[DFT-r2SCAN] Pd8Te (I4/mmm, no. 139), -2% [001] uniaxial strain: volume = 16 Å³/atom
[DFT-PBEsol] Ir2Ni4In2BC (I4/mmm, no. 139): volume = 12 Å³/atom
[r2SCAN+D3(BJ)-ATM] K3BP2 (C2/c, no. 15): volume = 28 Å³/atom [experiment: volume = 29.20 Å³/atom (diffraction)]
[vdW-DF2] Ru2RhNiAl4 (Pmm2), -1% uniaxial strain along [100]: volume = 14 Å³/atom
[DFT (LDA)] CsCl-type LiPd (Pm-3m), +3% biaxial strain in the (111) plane: volume = 13 Å³/atom [experiment: unstrained LiPd (Pm-3m): volume = 13.19 Å³/atom (diffraction)]
[DFT-r2SCAN] Mg4HgSe2Te3 (Imm2, no. 44): volume = 31 Å³/atom
[DFT-r2SCAN] In2AlGaS4 (Cm), -0.5% biaxial strain in the (010) plane: volume = 24 Å³/atom
[HSEsol] Zr2Ir3Cd2 (R-3m, no. 166), -1.2% [1-100] uniaxial strain: volume = 18 Å³/atom
[PET-OMat-S (machine-learned potential)] CaMg2Sb2 (P-3m1, no. 164), +2% isotropic strain within the (0001) plane: volume = 30 Å³/atom [experiment: unstrained CaMg2Sb2 (P-3m1): volume = 28.51 Å³/atom (diffraction)]
[rMS-RPBEl] La2IrRh (Fm-3m): volume = 23 Å³/atom
[rVV10] CuC2N2Te2 (P-1): volume = 22 Å³/atom
[vdW-DF3-opt1] Ca3ZnN2O (P4/mmm, no. 123): volume = 15 Å³/atom
[BEEF-vdW] IrRu (Pmmn, no. 59): volume = 14 Å³/atom
[EAM (force field)] CuAl2-type Ta2Ni: volume = 15 Å³/atom [experiment: volume = 15.55 Å³/atom (diffraction)]
[r2SCAN+rVV10] Ba2NiN2 (Fmmm): volume = 21 Å³/atom
[DFT-PBEsol] MgZnTe2 (P-4m2, no. 115), -2.4% [001] uniaxial strain: volume = 30 Å³/atom
[DFT-PBEsol] Ti2Au3 (C2/m): volume = 16 Å³/atom
[DFT-PBEsol] CaAu4P2 (R-3m): volume = 18 Å³/atom
[PET-MAD-S 1.6 (machine-learned potential)] Zr2Rh6B (Fm-3m): volume = 14 Å³/atom
[PET-OMAD-S (machine-learned potential)] SrLaAg2Ga2 (P-3m1, no. 164), +1.2% [11-20] uniaxial strain: volume = 24 Å³/atom
[DFT-HSE06] MnRu2Al (R-3m, no. 166): volume = 13 Å³/atom
[rigid-ion Morse (force field)] CaZrGeO5 (C2/c, no. 15), -1.6% isotropic strain within the (001) plane: volume = 13 Å³/atom
[DFT-r2SCAN] Nb2Ru (P-3m1): volume = 16 Å³/atom
[DFT-PBEsol] Tl2HgSiSe4 (I-42m, no. 121), under 2 GPa pressure: volume = 25 Å³/atom